Calculated properties

Rb2AuCuSe2 [C2/m], -2% uniaxial strain along [001] / SevenNet-0 (machine-learned potential) / volume per atom 34.7 Å^3/atom
MgTe [Fm-3m] / BLYP+D3(BJ) / volume per atom 25.3 Å^3/atom [lab value: MgTe (P63mc): volume = 32.42 Å³/atom (diffraction)]
LaYO4 [P1] / TM / volume per atom 14.0 Å^3/atom
ordered NiGa0.5Al0.5 [Fm-3m] / DFT (PBEsol) / volume per atom 11.8 Å^3/atom
SiC [I2_12_12_1], pressure: 15 GPa / DFT (PBEsol) / volume per atom 10.1 Å^3/atom [lab value: SiC (24-layer polytype, R3m) at ambient pressure: volume = 10.37 Å³/atom (diffraction)]
Zn2SeS [P-4m2], 2 + 2 superlattice / Stillinger-Weber (force field) / volume per atom 21.3 Å^3/atom
LiHg2TlSe2S2 [C2] / GAM / volume per atom 28.9 Å^3/atom
Ru2PdAl2 [Fmm2] / DFT (PBEsol) / volume per atom 13.5 Å^3/atom